DFT results

Formula; Symmetry; System; Method; Calculated band-gap energy [eV]; measured
orthorhombic zirconium titanate (100) surface; No. 51; 7.8 Å thick layer; DFT-HSE06; 3.99; bulk ZrTiO4 (alloy, Pbcn): band gap = 3.65 eV (diffuse reflectance at room temperature)
zinc-blende GaN; F-43m; (110) surface, 9.5 Å film; PBEsol+D3; 1.67; bulk GaN (zincblende, F-43m): band gap = 3.23 eV (direct, modulated photoreflectance)
ilmenite-type magnesium titanate; -; -; GW (G0W0@PBEsol); 5.77; band gap = 3.7 eV (geikielite)
tetragonal potassium bifluoride; No. 140; -; DFT-HSE06; 9.81; -
beta-Si3N4; P63/m; -; r2SCAN+rVV10; 4.87; Si3N4 (amorphous): band gap = 5.0 eV (approximate value)
monoclinic WMoS2Se2; No. 8; 2D form, 1 monolayer; PBE+D3(BJ); 1.54; WMoS2Se2 (alloy, P63/mmc): optical gap = 1.74 eV (nanostructure, UV-Vis absorbance)
trigonal Na2PdC2 (11-20) surface; No. 164; 6.7 Å thick layer; HSE06@PBE; 1.58; bulk Na2PdC2 (P-3m1): smallest direct gap = 2.09 eV (powder, diffuse reflectance)
rhombohedral tungsten dioxide; No. 160; 2D form, 1 monolayer; DFT (LDA); 1.41; -